Simulation summary

1. cubic AlSb: Boltzmann equation in r2SCAN+rVV10 relative coherence contribution to the lattice thermal conductivity at 300 K (BTE, r2SCAN) 1.00 %, anisotropy factor κ_lat(max)/κ_lat(min) at T = 300 K from the BTE with the r2SCAN meta-GGA 1.00, lattice thermal conductivity along the least conductive direction at 300 K (BTE, r2SCAN) 56.28 W m-1 K-1, mean ratio of phonon line width to phonon frequency at 300 K (DFT-BTE, r2SCAN) 0.20 %, κl,avg (300 K, phonon BTE, r2SCAN) 56.28 W m-1 K-1, mean phonon thermal conductivity κph at 300 K and 20 nm grain size calculated using r2SCAN with van der Waals corrections 6.3 W m-1 K-1 [lab value: thermal conductivity 60 W/(m K) (298 K, undoped)]
2. ScSe2S (space group No. 63): r2SCAN+rVV10 net magnetic moment μ 0.00 Bohr magnetons per atom
3. V6GaAs (space group No. 210): r²SCAN Allen-Dynes logarithmic average frequency ωln calculated with the r2SCAN functional 20.8 meV, λL (clean limit, r2SCAN) 116 nm, coherence length ξ of the defect-free superconductor calculated with the r2SCAN functional 4 nm, relative spread of the superconducting gap Δk across the Fermi surface in r2SCAN 22 %, r2SCAN-calculated λ × mean-squared phonon energy 664 meV², thermodynamic critical field Hc at 0 K 483 mT
4. tetragonal CrB, (110) facet, spin-restricted: GGA-PBEsol E_surf 3.33 J/m^2
5. BaRh2SnO6 (space group No. 63), (001) facet: r²SCAN valence band maximum below the vacuum level 1.89 eV
6. zinc-blende GeSi: r2SCAN+rVV10 calculated direct band gap 2.22 eV
7. ScInSb2B3N3Te6 (space group No. 143): HSE06 with spin-orbit coupling uniaxial spin fraction at the CB edge (HSE06) 50 %, CBM spin splitting (HSE06) 0.000 meV, HSE06+SOC band gap 0.11 eV, valence-band-edge spin splitting calculated with HSE06 0.000 meV, linear spin-splitting coefficient at the valence band maximum (HSE06) 0.01 eV Å, HSE06 linear spin-splitting constant α_CBM 0.23 eV Å
8. Sc3InO6 (space group No. 54), wavelength: 193, thickness: 1200, diameter: 40, bias: 3, gap: HSE06, bands: semilocal: HSE06, with r2SCAN's spin-orbit correction calculated photodiode band gap 5.00 eV
9. B9C2N9 (space group R3m): HSE calculated band gap 5.06 eV
10. columbite-type MgV2O6 (space group No. 60): HSE calculated band gap 3.72 eV
11. BiAsO3 (space group No. 14): HSE calculated band gap 3.94 eV
12. Li8Sb (space group No. 164), (10-13) facet: r²SCAN E_surf 0.52 J/m^2
13. LaAlF6 (space group R-3m), (11-20) surface: r²SCAN valence band maximum below the vacuum level 9.53 eV
14. BaIn2Te4 (space group No. 97), temperature: 300: Boltzmann equation in PET-MAD, on a structure that the potential relaxed and DFT didn't isotropic average of the lattice thermal conductivity κl at 300 K from MLP-based BTE calculations 1.17 W m-1 K-1, lattice contribution to the thermal conductivity at 300 K, maximum over all directions (Boltzmann transport, machine-learnt potential) 1.98 W m-1 K-1, lattice thermal conductivity along the least conductive direction at 300 K (BTE, machine-learned potential) 0.77 W m-1 K-1, highest-to-lowest directional ratio of lattice thermal conductivity κl at 300 K obtained by solving the BTE with a machine learning potential (MLP) 2.57, direction-averaged LTC in the isotopically pure limit at 300 K (MLP-based phonon BTE) 1.18 W m-1 K-1, MLIP-predicted mean relative line width of the phonon modes at 300 K from the Peierls-Boltzmann equation 2.26 %
15. AuAlO2 (space group No. 131): r2SCAN+rVV10 formation enthalpy -1.96 eV/atom
16. FeCoAlSi (space group F-43m): GGA-PBEsol net magnetic moment μ 0.00 Bohr magnetons per atom
17. LiHg2 (space group No. 180): r²SCAN width of the hyperbolic energy window 0.00 eV, chroma C* 7, lightness in CIE L*a*b* colour space 89, CIELAB red–green component -1, CIE 1976 colour parameter b* 7, smallest principal value of ħω_p 5.07 eV
18. BaEr2PtO5 (space group Pnma), temperature: 300: r²SCAN phonon thermal conductivity along the c axis at 300 K from r2SCAN Boltzmann transport calculations 1.44 W m-1 K-1
19. Zr2CN (space group No. 227), (100) facet: r²SCAN E_surf 1.62 J/m^2
20. GeO2 (space group P2/m), temperature: 300: Boltzmann equation in PET-MAD, on a structure that the potential relaxed and DFT didn't isotropic average of the lattice thermal conductivity κl at 300 K from MLP-based BTE calculations 27.69 W m-1 K-1, lattice contribution to the thermal conductivity at 300 K, maximum over all directions (Boltzmann transport, machine-learnt potential) 44.32 W m-1 K-1, lattice thermal conductivity along the least conductive direction at 300 K (BTE, machine-learned potential) 17.21 W m-1 K-1, highest-to-lowest directional ratio of lattice thermal conductivity κl at 300 K obtained by solving the BTE with a machine learning potential (MLP) 2.58, direction-averaged LTC in the isotopically pure limit at 300 K (MLP-based phonon BTE) 28.98 W m-1 K-1, MLIP-predicted mean relative line width of the phonon modes at 300 K from the Peierls-Boltzmann equation 0.88 % [lab value: GeO2 (P42/mnm): thermal conductivity 52.9 W/(m K) (film, 1100 nm, along c, 300 K, time-domain thermoreflectance)]
21. Mg2InB2 (space group No. 187): r²SCAN G-modulus 60 GPa, Young's modulus of elasticity 148 GPa
22. rhombohedral Sb2Te3: phonons at Γ and the response to a field (r2SCAN+D4) AMSET input static dielectric constant ε0 152.1, effective energy of the polar optical phonons 17 meV
23. ScAlTiO5 (space group No. 62): r2SCAN, harmonic r2SCAN wavenumber of the lowest Γ-point optical phonon (negative when imaginary) 96 1/cm, largest vibrational wavenumber at the Brillouin-zone centre (r2SCAN, LO shift omitted) 938 1/cm, DFT (r2SCAN) frequency of the lowest-lying period-doubling lattice mode (imaginary taken as negative) 63 1/cm, phonon ω_min (r2SCAN, negative if imaginary, else 0) 0 1/cm, upper limit of the r2SCAN phonon spectrum 949 1/cm, average phonon frequency (r2SCAN) 417 1/cm
24. LaSn6Ru3IrTe6 (space group No. 146): r²SCAN formation enthalpy -0.39 eV/atom
25. Ac2Cu2O5 (space group No. 55): r2SCAN+U volume 13.3 Å³/atom
26. LiBO2 (space group Cmc21): G₀W₀@r2SCAN, before the exciton calculated G₀W₀ quasiparticle gap (excitonic effects neglected) 8.76 eV
27. Na2InIrS4 (space group No. 91): r²SCAN G-modulus 41 GPa, Young's modulus of elasticity 103 GPa
28. HfTaO3N (space group No. 38): HSE calculated band gap 3.49 eV [lab value: Ta0.5Hf0.5N0.5O1.5 (alloy, P21/c): band gap 2.27 eV (diffuse reflectance)]
29. KPo4Te3 (space group No. 166): r2SCAN, for the best-conducting or the mean polarisation (remark: above a zero of ε1 at 0.53 eV that is too damped to count) lowest plasmon energy ħω_p (highest-conductivity or averaged polarization) 5.26 eV
30. OsBeSi (space group No. 107): r²SCAN net magnetic moment μ 0.00 Bohr magnetons per atom
31. Pb3Hf2S7 (space group No. 36), (100) facet: r2SCAN+rVV10 E_surf 0.26 J/m^2
32. Cu2MoO4 (space group P2/c), temperature: 900, bands: hse06, carriers: electrons, doping: 19: AMSET without the carriers' screening of phonons (r2SCAN's bands fitted to HSE06's, with spin-orbit coupling) electron mobility at 900 K (AMSET) 1 cm² V⁻¹ s⁻¹, second-best-axis μn at 900 K computed with AMSET 1 cm² V⁻¹ s⁻¹, relative contribution of polar optical phonons to electron scattering in the pure crystal at 900 K 92 %, intrinsic electron–polar-phonon scattering rate at 900 K 369.3 per ps, electron mobility at n = 10¹⁹ cm⁻³ and 900 K (AMSET) 1 cm² V⁻¹ s⁻¹, σ (AMSET, ne = 10¹⁹ cm⁻³, T = 900 K) 2 S/cm